According to PBE, the (100) Th₃Si₂ surface (P4/mbm) has a work function of 2.97 eV.
At the HSE06 level, TaO(PO₄) (C2/c) shows a calculated least direct gap of 5.26 eV.
According to r2SCAN, SrMgH4 (Cmc21) has a volume of 12.4 Å³ per atom.
According to r2SCAN, the (001) HfPd surface (Cmcm) has a work function of 4.11 eV.
According to r2SCAN, BaMgSi (P4/nmm) has a density of 3.71 g/cm³, an energy above competing phases of -98 meV/atom, a cohesive energy of 3.28 eV/atom and a states at Fermi level of 0.08 per eV per atom. In the lab, it shows a density of 3.81 g/cm³ (anti-PbFCl type, directly measured density).
At the r2SCAN level, ReO3-type ScF₃ shows a formation energy of -4.26 eV per atom. In the lab, ScF3 (Pm-3m) shows a formation enthalpy of -389.4 kcal/mol (298 K).
According to r2SCAN, Si, doped with 10^18 cm⁻³ B, grown at 650 °C has a log10 of the holes per cm³ of 17.95, a log10 of the solubility per cm³ of 18.92 and a supersaturation of -0.218 eV.
At the r2SCAN level, the (110) ThAu₄Pb surface (F-43m) shows a surface energy of 0.80 J/m².
At the PBE hop and exchange barriers with kinetic Monte Carlo level, Au deposited at 400 K and 2 ML/s on Pd(100) under +2% strain shows an atoms swapped into the seed of 0.5 %.
According to r2SCAN, cotunnite TaON has a magnetic moment of 0.00 μB per atom.
At the PBE-D3 level, CHA-type SiO2 with 1 NH bridges shows a static permittivity of 2.95, a binding of H2O of 47.6 kJ/mol and a density of 1.49 g/cm³.
According to r2SCAN, H at an interstitial site in WMoB₂ (I4₁md) has a binding energy of one added H atom of -1.48 eV, a volume that one added H atom takes up of 3.2 Å³ and a change of the cell's net moment with one H atom added of 0.00 μB.
At the r2SCAN level, Na₂Be₃S₄ (P-4m2) shows a density of 2.35 g/cm³, an energy above competing phases of 109 meV/atom and a cohesive energy of 3.97 eV/atom.
According to r2SCAN, the (100) Lu₂Co surface (I4/mcm) has a work function of 2.96 eV.
According to r2SCAN+U, scaled to measurement, CaMgCl4 (P2/m) has an energy of Mn²⁺'s emission from r2SCAN+U of 1.97 eV.
According to r2SCAN, GaO(OH) (Cmc2₁) has a density of 4.82 g/cm³, an energy above competing phases of 18 meV/atom and a cohesive energy of 4.42 eV/atom. When GaO(OH) (orthorhombic, Pnma) is measured, the density is 5.2 g/cm³.
At the r2SCAN+rVV10 level, LaNiSb2 (P4/nmm) shows a magnetic moment of 0.00 μB per atom.
According to r2SCAN, ZrCuSi (Pnma) has a density of 6.56 g/cm³, an energy above competing phases of -33 meV/atom, a cohesive energy of 5.46 eV/atom and a states at Fermi level of 0.39 per eV per atom.
At the r2SCAN level, Ba₂BiNbO₆ (Fm-3m) shows a magnetic moment of 0.00 μB per atom.
At the r2SCAN level, CeAlSi₂ (P-3m1) shows a density of 4.45 g/cm³, an energy above competing phases of -7 meV/atom, a cohesive energy of 4.75 eV/atom and a states at Fermi level of 0.38 per eV per atom.
At the PET-MAD, on a structure that it relaxed and DFT didn't level, the (001) Pt₂Ag₃Au₄ surface (C2/m) shows an adsorption energy of O by a learned potential, which relaxed the structure of 2.43 eV, an adsorption energy of OOH by a learned potential, which relaxed the structure of 4.20 eV and an adsorption energy of O less that of OOH by a learned potential, which relaxed the structure of -1.77 eV.
According to r2SCAN+rVV10, AgTi₂TaS₆ (P-31m) has a density of 4.95 g/cm³, an energy above competing phases of 38 meV/atom, a cohesive energy of 5.22 eV/atom and a states at Fermi level of 0.47 per eV per atom.
At the HSE06 level, Mo₂SeS₃ (P3m1) shows a calculated band gap of 1.16 eV. As measured, Mo2SeS3 (alloy, P63/mmc) has an optical gap of 1.79 eV (1 layer, photoluminescence).
At the r2SCAN level, the (201) HfIrSi surface (Pnma) shows a work function of 4.17 eV.